PbHfSrBaO₆ (space group P4₂/mmc)
functional: MACE-MPA-0 (machine-learned potential)
bulk modulus: 135 GPa

Mg6Se5Te (space group P3m1)
functional: DFT (r2SCAN)
bulk modulus: 47 GPa

Co3Pd (space group R-3m)
functional: PET-OMat-S (machine-learned potential)
bulk modulus: 185 GPa

HfNb3C2N2 (space group P-6m2), on the lattice of TiNb3C2N2
functional: DFT (PBE)
bulk modulus: 350 GPa

MoWS₂Se₂ (space group Pm)
functional: GFN1-xTB (tight binding)
bulk modulus: 54 GPa

Ba3LaBi2 (space group Immm)
functional: MACE-MPA-0 (machine-learned potential)
bulk modulus: 23 GPa

NiSi (space group P2₁3), on the lattice of RuSi
functional: PET-OMat-S (machine-learned potential)
bulk modulus: 49 GPa
measured: unstrained NiSi (P213): bulk modulus = 161 GPa (powder, diamond anvil cell XRD at room temperature)

Ga₄InAs₅ (space group R3m)
functional: GFN1-xTB (tight binding)
bulk modulus: 58 GPa

In₂SeS (space group R3m)
functional: SevenNet-l3i5+D3(BJ) (machine-learned potential)
bulk modulus: 32 GPa

TeGeO4 (space group Cmmm)
functional: SevenNet-l3i5 (machine-learned potential)
bulk modulus: 179 GPa

SrMg2Sb2 (space group P-3m1)
functional: DFT (PBE)
bulk modulus: 38 GPa

GaInNAs (space group R3m)
functional: DFT (PBE)
bulk modulus: 76 GPa

PdCo₃Ge₄ (space group Pm)
functional: PET-OMat-S (machine-learned potential)
bulk modulus: 145 GPa

TiHfN₂ (space group P4/mmm)
functional: PET-MAD-S 1.6 (machine-learned potential)
bulk modulus: 236 GPa

anti-Ruddlesden-Popper Ca₄Sb₂O
functional: r²SCAN+rVV10
bulk modulus: 55 GPa

Mn2FeCo3Ni6 (space group Pmm2)
functional: MACE-MPA-0 (machine-learned potential)
bulk modulus: 183 GPa

Ni₂Pt₃CoFe₂ (space group Cmmm)
functional: EAM (force field)
bulk modulus: 196 GPa

BiNa (space group P4/mmm)
functional: PW91
bulk modulus: 30 GPa

In₃P₂As (space group I4̄m2)
functional: DFT (PBEsol)
bulk modulus: 63 GPa

half-Heusler NiScSb (space group F4̄3m)
functional: PET-OMAD-S (machine-learned potential)
bulk modulus: 108 GPa

cubic TiBaO₃ (space group Pm3̄m)
functional: MACE-MPA-0 (machine-learned potential)
bulk modulus: 172 GPa
measured: bulk modulus = 200 GPa (cubic perovskite)

TaC (space group P6̄2m)
functional: DFT (LDA)
bulk modulus: 290 GPa
measured: TaC (Fm-3m): bulk modulus = 344 GPa (room-temperature experiment of Brown et al. 1966)

PbCsI₃ (space group Pm3̄m), on the lattice of CsPbBr3
functional: DFT (r2SCAN)
bulk modulus: 39 GPa
measured: unstrained PbCsI3 (orthorhombic Pnma): bulk modulus = 27.7 GPa (298 K, synchrotron XRD)

Bi₃Mn₄As (space group P6̄m2)
functional: MACE-MPA-0 (machine-learned potential)
bulk modulus: 60 GPa

MgHgO2 (space group Pmn21)
functional: SevenNet-0 (machine-learned potential)
bulk modulus: 92 GPa

Ga₄Se₃S (space group P3m1)
functional: PBE+D3(BJ)
bulk modulus: 32 GPa

YKS₂ (space group R3̄m)
functional: DFT (PBEsol)
bulk modulus: 47 GPa

TlKCl₂ (space group P3̄m1)
functional: SevenNet-l3i5 (machine-learned potential)
bulk modulus: 16 GPa

PdNi (space group P6̄m2)
functional: DFT (PBEsol)
bulk modulus: 206 GPa

NbV (space group Pm-3m)
functional: DFT (LDA)
bulk modulus: 198 GPa
measured: NbV (alloy, Im-3m): bulk modulus = 153.8 GPa (from elastic constants measured by in-situ neutron diffraction)

Cd2SSe (space group P3m1), on the lattice of Hg2SSe
functional: DFT (r2SCAN)
bulk modulus: 49 GPa

In₂ZnSiO₆ (space group R3̄)
functional: SevenNet-l3i5 (machine-learned potential)
bulk modulus: 142 GPa